Computed values

DFT (PBEsol) run on hexagonal octalithium stannate (Li8SnO6) [P63cm] finished: volume = 10 Å³ per atom [experimental value: Li8SnO6 (R-3): volume 8.77 Å³/atom (diffraction)]
DFT (PBEsol) run on triclinic ordered Sn0.5Ge0.5Se0.5S1.5 [P1], -0.5% uniaxial strain along [001] finished: energy relative to the unstrained cell = 0.076 meV/atom, uniaxial stress, positive in tension = -0.149 GPa
HSE06 hybrid DFT run on monoclinic ordered Hf0.5Ti0.5O2 [C2/m], C2/m order with 25% unlike pairs finished: calculated band gap = 4.3 eV [experimental value: Hf0.5Ti0.5O2 (orthorhombic, Pbcn): optical gap 3.42 eV (film, as deposited, indirect allowed transition, XPS Hf:Ti 0.48:0.52, optical absorption)]
HSE06@PBE run on GeO [Cmc21] finished: calculated band gap = 2.7 eV
MACE-MPA-0 (machine-learned potential) run on tetragonal lead tin mercury telluride (Pb2SnHgTe4) [P4mm] finished: volume = 33 Å³ per atom
DFT-LDA run on orthorhombic intermetallic Ru11Ir [Pmm2] finished: density of states within about 0.4 eV of the Fermi level = 0.842 states/eV per atom
DFT (PBEsol) run on monoclinic soda ash (Na2CO3) [C2/m], +1% uniaxial strain along [001] (remark: doubtful) finished: hole mass (harmonic mean over directions) = 2.920 m_e
DFT (PBEsol) run on monoclinic Fe2GeS2Se [Pc], -1.6% uniaxial strain along [001] finished: volume = 14 Å³ per atom
PBE+U run on Rb2KCo2O4 [Fdd2] finished: lattice constant a = 6.174 Å, lattice constant b = 11.63 Å, lattice constant c = 17.05 Å
PET-MAD-S 1.6 (machine-learned potential) run on rhombohedral yttrium indium nitride (Y2In5N7) [R-3m] (remark: without LO-TO splitting) finished: top optical phonon = 579 cm⁻¹
PET-OMAD-S (machine-learned potential) run on rhombohedral hafnium tantalum nitride (HfTa3N4) [R-3m] finished: energy of formation = -1.3 eV per atom
vdW-DF-C09 run on lead bismuth telluride (PbBi2Te4), free-standing 2D crystal finished: electron affinity = 4.3 eV
DFT (PBEsol) run on Zr4TiO10 [R-3m] finished: energy of formation = -3.3 eV per atom
PBE+D3 run on trigonal GaInNAs [P3m1] finished: elastic constant C33 = 174.1 GPa, elastic constant C44 = 24.77 GPa
DFT (PBEsol) run on tetragonal magnesium palladium phosphide (MgPd5P) [P4/mmm] finished: energy of formation = -0.6 eV per atom
DFT (PBEsol) run on hexagonal intermetallic MoCo2 [P63/mmc] finished: bulk modulus = 299 GPa